Computed values

Task: estimate the hybrid DFT (HSE06) result for CsIn2 (Imma).
Answer: volume 37 Å³/atom

Q: What does SCAN0 give for La3AlS6 (P3m1)?
A: The volume is 25 Å³/atom.

Q: What does DFT-PBEsol give for RbLi2As (R-3m)?
A: The lowest optical phonon at the zone centre (negative if imaginary) is 44.56 cm⁻¹, the mean lattice thermal conductivity at 300 K is 1.875 W/(m K), the lattice thermal conductivity across the c axis at 300 K is 2.462 W/(m K), the lattice thermal conductivity along the c axis at 300 K is 0.703 W/(m K) and the mean lattice thermal conductivity at 300 K with a single isotope of each element is 1.903 W/(m K).

Task: estimate the hybrid DFT (HSE06) result for hexagonal Hf₄GaPC₂ (P6̄m2).
Answer: volume 16 Å³/atom

Q: What does PET-OMat-S (machine-learned potential) give for Ti3Mn (Immm)?
A: The shear modulus (Hill average) is 59.38 GPa, the Young's modulus (Hill average) is 154.3 GPa, the Poisson's ratio (Hill average) is 0.300, the longitudinal speed of sound in a polycrystal is 6.193 km/s, the transverse speed of sound in a polycrystal is 3.313 km/s and the elastic Debye temperature is 444.4 K.

Task: estimate the DFT-PBEsol result for monoclinic Lu₄O₄H₃F (Pm).
Answer: mean electronic relative permittivity 4.619 and long-wavelength refractive index (mean over directions) 2.149

Q: What does DFT (r2SCAN) give for rhombohedral SnGeSeTe (R3m)?
A: The volume is 28 Å³/atom.

Task: estimate the BLYP+D3(BJ) result for Ga4BP5 (I-4m2).
Answer: volume 19 Å³/atom

As measured, CuI (F-43m) has a formation enthalpy of -68.2 kJ/mol (298 K).
Q: What does DFT-PBEsol give for marshite (CuI)?
A: The formation energy is -0.3 eV/atom.

Task: estimate the DFT (r2SCAN) result for orthorhombic Ti₃MoIr₂ (Cmmm) (+1% biaxial strain in the (001) plane, other dimensions held).
Answer: density of states within about 0.2 eV of the Fermi level 0.352 states/eV per atom, energy relative to the unstrained cell 4.808 meV/atom and mean in-plane stress, positive in tension 5.105 GPa

Q: What does SevenNet-0 (machine-learned potential) give for monoclinic HgZn₃SSe₃ (Cm)?
A: The volume is 24 Å³/atom.

Task: estimate the PET-OMat-S (machine-learned potential) result for TaTi3Mo4 (Pmmm).
Answer: volume 16 Å³/atom

Experimentally, unstrained In2S3 (tetragonal defect spinel, I41/amd) has a highest zone-centre phonon of 367 cm⁻¹ (Raman scattering).
Q: What does DFT (r2SCAN) give for In2S3 (R-3c) (+1.5% shear strain between [0001] and [1-100]) (remark: without LO-TO splitting)?
A: The highest zone-center phonon is 344 cm-1.

Q: What does DFT (r2SCAN) give for cubic Ta₃Ga (Pm3̄n)?
A: The volume is 17 Å³/atom.

Task: estimate the PET-OMat-S (machine-learned potential) result for NbCu3 (P63/mmc).
Answer: elastic constant C11 156.3 GPa, elastic constant C12 167.2 GPa, elastic constant C13 109.5 GPa, elastic constant C33 253.3 GPa and elastic constant C44 64.28 GPa

Q: What does DFT-PBEsol give for tetragonal HfTiN₂S (I4mm)?
A: The volume is 18 Å³/atom.